Calculations on Ni2PdC2 in Cmcm with PBE yield a largest local magnetic moment (spin contribution) of 0.000 Bohr magnetons.
With PBE+U, we obtain for CrInRb2F6 in Fm-3m a largest local magnetic moment (spin contribution) of 2.950 Bohr magnetons.
Calculations on AuMn in Pm-3m (lattice fixed to that of MnZn) with PBEsol yield a largest local magnetic moment (spin contribution) of 3.220 Bohr magnetons. As measured, unstrained AuMn (distorted CsCl type, P4/mmm) has an ordered moment of 3.5 μB (for Mn).
With PBEsol0, we obtain for AlFeBi2O6 in R3 (biaxial ε∥ = +2%, (0001) plane) (remark: not the ground state) a largest local magnetic moment (spin contribution) of 4.193 Bohr magnetons.
With PBE, we obtain for beta-manganese pyrovanadate in C2/m (-1.2% [010] uniaxial strain) a largest local magnetic moment (spin contribution) of 4.123 Bohr magnetons, a strain energy per atom of 0.519 meV/atom and a tension-positive uniaxial stress of -0.983 GPa. In experiments on unstrained Mn2V2O7 (alpha, triclinic, P-1), the ordered moment is 5.19 μB (single crystal, for Mn, 4 K, single-crystal neutron diffraction refinement).
Calculations on EuWC2 in Pnma with PBE+U yield a largest local magnetic moment (spin contribution) of 6.640 Bohr magnetons.
Calculations on NiMnRb3O4 in Cmcm with r²SCAN yield a largest local magnetic moment (spin contribution) of 3.590 Bohr magnetons.
With PBE+U, we obtain for Ni10GdSi2 in Immm a largest local magnetic moment (spin contribution) of 6.890 Bohr magnetons.